Simulation summary

When unstrained MnFeAs (Cu2Sb type, P4/nmm) is measured, the ordered moment is 3.6 μB (for Mn, M(II) site, mainly Mn). MnFeAs [P4/nmm, no. 129] (+1% (001) biaxial strain) was studied in DFT-PBE, where its density of states within about 0.4 eV of the Fermi level equals 0.735 states/eV per atom and its largest spin moment on one atom equals 3.133 μB.

Within PW91, ordered Hf₀.₇₅Ti₀.₂₅N [R3̄m, no. 166] (+1.6% (101̄0) biaxial strain) is found to have a density of states within about 0.2 eV of the Fermi level of 0.340 states/eV per atom.

ordered Hf₀.₂₅Ti₀.₇₅ [P4/mmm, no. 123] was studied in BLYP, where its lowest optical phonon at the zone centre (negative if imaginary) equals 90.02 cm⁻¹.

SnSSe [Cc, no. 9] was studied in PBE+D3(BJ) (remark: without LO-TO splitting), where its highest zone-center phonon equals 328 cm⁻¹.

BaSrTi2O6 [I4mm] (+2% biaxial strain in the (100) plane) was studied in PET-OMat-S (machine-learned potential), where its volume equals 13.3 Å³ per atom.

As measured, Mn2CoAl (F-43m) has a net moment of 0.482 μB/atom (on a polycrystal). Within PBE0, inverse Heusler Mn₂CoAl (+0.8% (001) biaxial strain) (remark: doubtful) is found to have a magnetic moment of 0.50 μB per atom.

A freestanding sheet of ScGe₂SbSe₅ (strained +3% along both in-plane axes) was studied in DFT-PBE, where its calculated smallest direct gap equals 0.689 eV.

ordered Mg₀.₅Cd₀.₅Te [R3m, no. 160] was studied in DFT-PBEsol, where its volume equals 34.4 Å³ per atom.

cubic CaTiO₃ was studied in AM05 (remark: without LO-TO splitting), where its highest zone-center phonon equals 577 cm⁻¹.

GePb₂ [P3̄m1, no. 164] was studied in DFT-PBEsol (remark: doubtful: it includes the strain energy of another functional's geometry), where its formation energy equals 0.31 eV per atom.

Within DFT-PBE, HfSi5N8 [Pm] (+3.6% biaxial strain in the (001) plane) is found to have a calculated band gap of 2.85 eV.

Within DFT (LDA), ScInN2 [Pm] is found to have a hole mass (harmonic mean over directions) of 0.569 m_e.

HfTi₂MoN₄ [P3m1, no. 156] (pressure: 4.5 GPa) was studied in DFT-PBE, where its volume equals 10.1 Å³ per atom.

Pd2GeAl [C222] (on the lattice of Pd2GeSi) was studied in LAK, where its density of states within about 0.2 eV of the Fermi level equals 0.433 states/eV per atom and its mean Fermi velocity equals 6.117 10⁵ m/s.

Within PET-MAD-S 1.6+D3(BJ) (machine-learned potential), Ga2AlP3 [I-4m2] is found to have an elastic constant C44 of 64.39 GPa.

When InS (Pnnm) is measured, the volume is 23.29 Å³/atom (diffraction). InS [R3m, no. 160] was studied in r2SCAN+rVV10, where its volume equals 26.3 Å³ per atom.

ordered InAs₀.₂₅Sb₀.₇₅ [Cm, no. 8] (pressure: 0.5 GPa) was studied in DFT (r2SCAN), where its lattice constant a equals 15.06 Å, its lattice constant b equals 4.546 Å, its lattice constant c equals 7.865 Å, its density equals 5.636 g/cm³, its mean distance to the nearest neighbour equals 2.734 Å and its mean distance from the In site to its 4 nearest neighbours equals 2.783 Å.

TiRuO₄ [Cmmm, no. 65] (strained +2.4% in shear between [001] and [010]) was studied in DFT-PBEsol, where its calculated band gap equals 0.00 eV.

BaLa₂ZrO₆ [P2₁/c, no. 14] was studied in DFT-PBE, where its calculated band gap equals 2.47 eV.

Within EAM (force field), L10 NiFe [P4/mmm, no. 123] (initially P4/mmm) is found to have an energy relative to the CsCl type structure of -57.76 meV/atom.

NaCl-type AlAs was studied in DFT (LDA) (remark: doubtful: it includes the strain energy of another functional's geometry), where its energy relative to the zinc blende structure equals 210.2 meV/atom.

Within DFT-PBE, La₃YO₆ [P3m1, no. 156] (uniaxially strained by -3% along [11̄00]) (remark: doubtful) is found to have an electron effective mass of 1.61 electron masses.

ZrWN₂ [P4/mmm, no. 123] was studied in DFT-PBE, where its volume equals 11.1 Å³ per atom.

ordered Zn₀.₂₅Hg₀.₇₅Se [P4̄3m, no. 215] was studied in PET-OMat-S (machine-learned potential), where its volume equals 28.9 Å³ per atom.